Computed values

* KH₂PO₃S (Cm, No. 8), ε_biax = +2% in the (001) plane: GGA-PBEsol volume 15 Å³/atom; vs experiment: unstrained KH2PO3S (Cm): volume = 14.40 Å³/atom (293 K, diffraction)
* Sc₂Mn₂Ga₂C (C2/m, No. 12), at 5 GPa: LDA volume 13 Å³/atom
* Cd4La3LuPd8 (R-3m): r²SCAN volume 21 Å³/atom
* Sr₃MoO₆ (P2₁/c, No. 14), ε_biax = +2% in the (100) plane: r²SCAN volume 15 Å³/atom
* L12 Pt₃Ag, uniaxial [111] strain of +1.5%: PET-MAD-S 1.6 (machine-learned potential) volume 16 Å³/atom; vs experiment: unstrained Pt3Ag (Pm-3m): volume = 14.83 Å³/atom (diffraction)
* Ba₃La₆CoCu₂ (P3̄1m, No. 162): MACE-MPA-0 (machine-learned potential) volume 39 Å³/atom
* BaCuSi (P6₃/mmc, No. 194): r²SCAN volume 25 Å³/atom
* LaInSeTe (R3m, No. 160): PET-OMat-S (machine-learned potential) volume 35 Å³/atom
* 1T-PtS₂: optB88-vdW volume 19 Å³/atom; vs experiment: volume = 18.26 Å³/atom (diffraction)
* In2SnO (P63/mmc): HSE volume 21 Å³/atom
* HfMo₃N₄ (C2/m, No. 12): r²SCAN volume 10 Å³/atom
* CdIn₂SiO₆ (R3̄, No. 148): HSE volume 11 Å³/atom